Calculated properties

Task: estimate the r2SCAN result for Hf2ZrN in P63/mmc, hexagonal.
Answer: E_f -0.96 eV atom⁻¹

Task: estimate the r2SCAN result for Na2W2O7 in Cmc21.
Answer: cell volume per atom 12.6 A^3/atom
In experiments on Na2W2O7 (Cmce), the volume is 14.36 Å³/atom (diffraction).

Task: estimate the a learned potential, harmonic, on a structure that the potential relaxed and DFT didn't result for Nd2ZnGa in Fm-3m, cubic.
Answer: lowest Γ-point optical phonon frequency from a machine-learned potential (negative if imaginary) 118 cm⁻¹, highest Γ-point phonon frequency without LO-TO splitting (machine-learning potential) 135 cm⁻¹, lowest vibrational wavenumber among modes that double the unit cell (machine-learned force field, negative when imaginary) 35 cm⁻¹, most negative phonon frequency (MLIP, 0 if no imaginary modes) 0 cm⁻¹, highest phonon frequency from a machine-learned interatomic potential 169 cm⁻¹ and mean phonon frequency ⟨ω⟩ (MLIP) 103 cm⁻¹

Q: What does r2SCAN+rVV10 give for RhTeI in P63mc, hexagonal?
A: The cell volume per atom is 27.8 A^3/atom.